{"compound": "lithium nitride (Li3N)", "space_group": "No. 221", "system": "-1% [001] uniaxial strain", "expt.": "unstrained Li3N (P6/mmm): volume 11.36 Å³/atom (diffraction)", "method": "vdW-DF-cx", "volume [Å³/atom]": 14.9}
{"compound": "BAl3Sb4", "space_group": "No. 160", "system": "P = 1.5 GPa", "method": "PBEsol", "lowest optical phonon at the zone centre (negative if imaginary) [cm⁻¹]": 36.74}
{"compound": "Hf2SnO6", "space_group": "P-31m", "method": "PBEsol", "volume [Å³/atom]": 12.1}
{"compound": "In2Al3As5", "space_group": "No. 44", "method": "r2SCAN", "mean electron effective mass [m_e]": 0.10}
{"compound": "Pb3V2NbMg6", "space_group": "No. 12", "method": "r2SCAN", "lowest optical phonon at the zone centre (negative if imaginary) [cm⁻¹]": 69.78}
{"compound": "γ-Sr2GeSe4", "expt.": "volume 28.70 Å³/atom (diffraction)", "method": "r2SCAN", "volume [Å³/atom]": 29.4}
{"compound": "Ni3Zr5", "space_group": "No. 123", "method": "HSE06", "lowest optical phonon at the zone centre (negative if imaginary) [cm⁻¹]": 23.97}
{"compound": "orthorhombic copper germanium selenide", "method": "r2SCAN", "remark": "without LO-TO splitting", "highest zone-center phonon frequency [cm-1]": 270}
{"compound": "Mo2Ge", "space_group": "No. 162", "method": "PET-MAD-S 1.6 (machine-learned potential)", "volume [Å³/atom]": 18.8}
{"compound": "AgPdSrBa", "space_group": "No. 38", "system": "+1% (001) biaxial strain", "method": "r2SCAN", "density of states within about 0.2 eV of the Fermi level [states/eV per atom]": 0.501, "mean Fermi velocity [10⁵ m/s]": 5.018, "energy relative to the unstrained cell [meV/atom]": 0.960, "mean in-plane stress, positive in tension [GPa]": 0.495}
{"compound": "rubidium tetrachlorocadmate (Rb2CdCl4)", "space_group": "No. 139", "method": "PBEsol", "theoretical band gap [eV]": 3.17}
{"compound": "SnSi2", "space_group": "No. 141", "system": "-1.5% (001) biaxial strain", "method": "r2SCAN", "volume [Å³/atom]": 24.1}